{"compound": "CdO", "space_group": "Fm-3m", "method": "PBE+D3(BJ)", "volume [Å³/atom]": 13.2, "observed": "volume = 12.95 Å³/atom (diffraction)"}
{"compound": "NbGaS4", "space_group": "P-6m2", "method": "r²SCAN+rVV10", "density of states within about 0.2 eV of the Fermi level [states/eV per atom]": 0.982}